First-principles data

| Formula | Symmetry | Case | Method | Remark | Result | lab value |
|---|---|---|---|---|---|---|
| Ta4CrFe3 | I4/mmm | I4/mmm order with 50% unlike pairs | PBEsol+DMFT | - | maximum long-time d-shell magnetic moment in the paramagnetic phase 0.791 μ_B; maximum short-time (τ = 0) d-shell moment 1.824 μ_B; mass enhancement m*/m 1.839 | - |
| AgGaO2 | Pna21 | - | TM | - | conduction-band effective mass 0.22 m₀ | - |
| Sc<sub>2</sub>Se<sub>3</sub> | Fddd | +2% equibiaxial strain in (001), other strain components zero | r²SCAN | - | total energy per atom referenced to zero strain 6.787 meV atom⁻¹; mean biaxial stress (tension positive) 2.252 GPa | - |
| VNi<sub>3</sub> | P6<sub>3</sub>/mmc | same cell size and shape as VCu<sub>3</sub> | DFT-LDA | - | magnetic moment per atom 0.0 Bohr magnetons per atom | - |
| Ti<sub>4</sub>Co<sub>2</sub>AgIn<sub>4</sub> | P2/m | +2.4% equibiaxial strain in (001), other strain components zero | r²SCAN | doubtful: the average over energy may be far from the value at the Fermi level itself, and can even change the other way | electronic DOS in a window of about ±0.4 eV centered on the Fermi energy 0.671 states/eV per atom | - |
| TiVB2 | Pmc21 | at 5 GPa | GGA-PBEsol | - | atomic volume 9 A^3/atom | - |
| IrAuCd2In2 | P4/mmm | - | MACE-MPA-0 (machine-learned potential) | - | minimum optical phonon frequency ω<sub>min</sub> at the Γ point (imaginary modes negative) 14.67 1/cm | - |
| Hf<sub>2</sub>GaC | R3m | at 4 GPa | WC | doubtful: the average over energy may be far from the value at the Fermi level itself, and can even change the other way | electronic DOS in a window of about ±0.2 eV centered on the Fermi energy 0.279 states/eV per atom | - |
| Mn2AlB2 MAB phase | Cmmm | -1.2% biaxial strain in the (100) plane | DFT-LDA | - | magnetic moment per atom 0.0 Bohr magnetons per atom | - |
| SrCd<sub>2</sub>Pt | Cmcm | - | r²SCAN+SOC | - | electronic DOS in a window of about ±0.2 eV centered on the Fermi energy 0.464 states/eV per atom | - |
| InCu2Sb | P4/mmm | - | AM05 | - | electronic DOS in a window of about ±0.2 eV centered on the Fermi energy 0.451 states/eV per atom; Fermi-surface average of v<sub>F</sub> 9.511 10⁵ m/s | - |
| AsP | C2/m | - | WC | - | electronic DOS in a window of about ±0.2 eV centered on the Fermi energy 0.106 states/eV per atom | - |
| LuMn<sub>2</sub>Sn<sub>2</sub> | I4/mmm | - | SCAN+rVV10 | not the ground state | electronic DOS in a window of about ±0.2 eV centered on the Fermi energy 0.662 states/eV per atom; maximum atom-resolved spin moment 3.643 μ_B | - |
| In2Ga4PSb5 | P3m1 | - | PET-MAD-S 1.6 (machine-learned potential) | - | ΔH<sub>f</sub> -0.2 eV per atom | - |
| Mo<sub>2</sub>Se<sub>3</sub>Te | P-6m2 | - | r²SCAN+D3(BJ) | - | calculated minimum direct band gap 0.755 eV | Mo2Se3Te (alloy, P63/mmc): optical gap 1.42 eV (1 layer, photoluminescence peak) |
| Sc5MnPd4 | P4/mmm | spins ferromagnetic | MS0 | doubtful: it includes the strain energy of another functional's geometry | ΔH<sub>f</sub> -0.7 eV per atom | - |